Computed values

Crystal & Symmetry & measured & Functional & Theoretical band gap E$_{g}$ [eV] \\
\hline
Ba1 In2 O4 & Fd-3m, No. 227 & Ba1 In2 O4 (monoclinic, P21/c): band gap = 2.8 eV (powder, diffuse reflectance) & r2SCAN & 2.13 \\
B1 S5 Sr1 W1 & P-1, No. 2 & - & r2SCAN & 0.81 \\